* ZnHgCd₂Se₄ (P3m1): r2SCAN meta-GGA V/N 27.5 Å³ per atom
* VBiO₄ (Cmmm): PET-OMAD-S (machine-learned potential) V/N 12.7 Å³ per atom; vs observed: VBiO4 (Pbcn): volume 13.51 Å³/atom (diffraction)
* Fe2PtPd3Ni2 (Pmm2), +1.6% biaxial strain in the (001) plane, other dimensions held: EAM (force field) elastic strain energy 7.111 meV atom⁻¹, ⟨σ_∥⟩ (tension positive) 5.290 GPa
* B₃AlN₄ (P3m1): DFT (PBEsol) static k value 8.5
* cristobalite-type BPO₄, (001) biaxial strain, ε = +1.6%: PBEsol+D3(BJ) elastic strain energy 1.113 meV atom⁻¹, ⟨σ_∥⟩ (tension positive) 1.265 GPa
* ordered Si₀.₅Sn₀.₅ (Cm), uniaxially strained by -2% along [010]: DFT (PBEsol) DOS within ~0.2 eV of E_F 0.101 states/eV per atom, elastic strain energy 3.134 meV atom⁻¹, uniaxial stress (tension positive) -1.766 GPa
* ordered Si₀.₁₂₅Ge₀.₈₇₅ (P-43m), (110) biaxial strain, ε = +2%: Tersoff (force field) V/N 23.0 Å³ per atom
* YScO3 (R-3): MACE-MPA-0 (machine-learned potential) G_H 69.41 GPa, Hill-averaged Young's modulus 180.4 GPa, elastic tensor component C11 266.6 GPa, elastic tensor component C12 128.9 GPa, elastic tensor component C13 90.89 GPa, elastic tensor component C33 213.7 GPa
* ordered In₀.₅Ga₀.₅S, two-dimensional (2D) nanosheet: HSE03 (remark: doubtful) CBM depth below vacuum 4.37 eV
* MnAuSb (F-43m): DFT (PBE) (remark: not the ground state) DOS within ~0.2 eV of E_F 0.479 states/eV per atom, Fermi velocity averaged over the Fermi surface 4.461 10⁵ m/s, spin polarization near the Fermi level -35.37 %, maximum atom-resolved spin moment 4.161 Bohr magnetons; vs observed: ordered moment 4.2 μB (for Mn)
* zinc-blende BP (F-43m), uniaxially strained by +1.5% along [111]: GFN1-xTB (tight binding) lowest q = 0 optical phonon frequency ν_opt (minus sign if imaginary) 762.3 cm^-1
* AlIn₂N₃ (Cmc2₁), (100) biaxial strain, ε = +2.25%: DFT (PBEsol) electron band mass 0.08 mₑ